NiBN2 (space group P-6m2) / rVV10 / atomic volume 12 A^3/atom
diamond (C), ε_biax = -1% in the (001) plane / GFN1-xTB (tight binding) / atomic volume 5 A^3/atom; vs experiment: unstrained C (Fd-3m): volume = 5.67 Å³/atom (diffraction)
CdI2-type MgBr₂ (space group P3̄m1, #164), ε_biax = +1% in the (0001) plane / PET-OMat-S+D3(BJ) (machine-learned potential) / atomic volume 27 A^3/atom
cubic Li₃Sb (space group Fm3̄m, #225) / SCAN / atomic volume 17 A^3/atom; vs experiment: volume = 17.75 Å³/atom (diffraction)
Ag2InSb (space group Pmma) / MACE-MPA-0 (machine-learned potential) / atomic volume 24 A^3/atom
Mg2Zn2SeTe3 (space group Pm), +3% biaxial strain in the (001) plane / DFT (PBEsol) / atomic volume 30 A^3/atom
hexagonal HfWN₂ (space group P6̄m2, #187), ε_[11̄00] = -1.5%, uniaxial / PET-OMat-S (machine-learned potential) / atomic volume 11 A^3/atom
Sr2CaMoO6 (space group Fm-3m) / DFT (PBEsol) / atomic volume 14 A^3/atom; vs experiment: Sr2CaMoO6 (P21/c): volume = 13.79 Å³/atom (diffraction)
cubic Mg₃ZnTe₄ (space group Pm3̄m, #221) / PET-OMat-S (machine-learned potential) / atomic volume 26 A^3/atom
rock-salt BaSe (space group Fm3̄m, #225), ε_biax = -0.75% in the (001) plane / r²SCAN+D3(BJ) / atomic volume 36 A^3/atom; vs experiment: unstrained BaSe (Fm-3m): volume = 35.94 Å³/atom (diffraction)
NiW (space group P4/mmm) / PET-OMat-S (machine-learned potential) / atomic volume 13 A^3/atom
hexagonal SrGa₂ (space group P6/mmm, #191) / DFT (PBEsol) / atomic volume 25 A^3/atom